Compound & Space group & Case & Method & Remark & Volume [Å³/atom] & experiment \\
\hline
InP & P63/mmc & - & SevenNet-l3i5 (machine-learned potential) & - & 21.7 & InP (F-43m): volume 25.27 Å³/atom (diffraction) \\
Ir$_8$AgAu & P2/m, No. 10 & - & HSE03 & - & 14.6 & - \\
L12 FePt3 & Pm-3m & - & mBEEF & not the ground state & 14.1 & volume 14.42 Å³/atom (diffraction) \\
C6H10Br2HgN2S4 & P-1 & at 1.5 GPa & HSE06+D3 & - & 13.0 & C6H10Br2HgN2S4 (P-1) at ambient pressure: volume 14.02 Å³/atom (293 K, diffraction) \\
ordered NbAl$_{0.5}$Ga$_{0.5}$ & F222, No. 22 & - & r2SCAN meta-GGA & - & 16.7 & - \\
Hg$_2$C & Fm$\bar{3}$m, No. 225 & - & DFT (PBEsol) & - & 17.4 & - \\
TaMoN & P4/nmm, No. 129 & - & r2SCAN meta-GGA & - & 12.4 & volume 12.34 Å³/atom (diffraction) \\
C$_6$H$_6$N$_2$O$_4$S & Cc, No. 9 & pressurized to 1.5 GPa & PET-MAD-S 1.6+D3(BJ) (machine-learned potential) & - & 9.2 & C6H6N2O4S (Cc) at ambient pressure: volume 10.65 Å³/atom (291 K, diffraction) \\
Mg$_2$GaO$_4$ & I4/mmm, No. 139 & - & MACE-MPA-0 (machine-learned potential) & - & 11.2 & - \\
NiPdIn$_2$ & Pmmm, No. 47 & ordered Pmmm structure & r2SCAN meta-GGA & - & 16.3 & - \\
LaTa$_2$Ge$_2$ & I4/mmm, No. 139 & under biaxial strain of -0.75% in the (100) plane & PET-OMAD-S (machine-learned potential) & - & 20.1 & - \\
Ta$_2$Co$_2$AlP & I$\bar{4}$2d, No. 122 & - & SevenNet-0 (machine-learned potential) & - & 15.2 & - \\
TiAuAl & P6$_3$/mmc, No. 194 & under biaxial strain of +1.5% in the (10$\bar{1}$0) plane & EAM (force field) & - & 18.1 & - \\
CdGa4P4S & R3m & -0.75% biaxial strain in the (10-10) plane & PET-OMAD-S (machine-learned potential) & - & 20.7 & - \\
HfFeAl$_5$ & P4/mmm, No. 123 & under biaxial strain of -2.4% in the (110) plane & DFT (PBEsol) & - & 15.4 & - \\
TiV$_3$Mn$_4$ & C2/m, No. 12 & - & DFT (PBEsol) & - & 11.7 & - \\
ordered Sn$_2$PbSe$_{1.5}$Te$_{1.5}$ & P2/m, No. 10 & pressurized to 2 GPa & PET-OMat-S (machine-learned potential) & - & 29.7 & - \\
SrLi$_2$Ag & Cmcm, No. 63 & - & PET-OMat-S (machine-learned potential) & - & 26.4 & - \\
Nb$_2$TiTaC$_4$ & P3m1, No. 156 & - & DFT (PBEsol) & - & 12.4 & - \\
V$_3$Co & Pm$\bar{3}$n, No. 223 & -1% axial strain in the [001] direction & MEAM (force field) & - & 12.9 & - \\
Sr$_4$Rh$_3$P & Pmm2, No. 25 & - & DFT-LDA & - & 25.2 & - \\
Ba$_4$BiTe$_2$Br & I4/mmm, No. 139 & - & PET-OMAD-S+D3(BJ) (machine-learned potential) & - & 39.8 & - \\
ZnPbTi$_4$N$_2$ & P$\bar{6}$m2, No. 187 & under biaxial strain of +1.6% in the (0001) plane & r2SCAN meta-GGA & - & 14.3 & - \\
Si7Ge2Sn5 & R3m & - & SOGGA11 & - & 25.4 & - \\
SrRh2SiGe & I4mm & - & PET-MAD-S 1.6 (machine-learned potential) & - & 18.7 & - \\
kyanite (Al2SiO5) & P-1 & -1.5% uniaxial strain along [010] & PET-OMat-S (machine-learned potential) & - & 9.4 & unstrained Al2SiO5 (P-1): volume 9.17 Å³/atom (298 K, diffraction) \\
Fe$_5$Sn$_2$Si & Cmmm, No. 65 & - & DFT (PBEsol) & not the ground state & 12.5 & - \\
Ti$_3$Co$_7$ & C2/m, No. 12 & - & r2SCAN meta-GGA & - & 11.5 & - \\
ordered PtS$_{1.5}$Te$_{0.5}$ & C2/m, No. 12 & - & r2SCAN+D3(BJ) & - & 21.2 & - \\
Al$_3$N$_2$As & Cmc2$_1$, No. 36 & under biaxial strain of +0.75% in the (001) plane & HSE06 hybrid DFT & - & 13.5 & - \\
Rh$_2$Co$_3$PtAl$_2$ & Pmmm, No. 47 & - & r2SCAN meta-GGA & - & 13.1 & - \\
Ge$_3$H$_{10}$Cl$_2$N$_2$O$_4$ & P$\bar{1}$, No. 2 & - & HSE06+D3(BJ) & - & 12.5 & - \\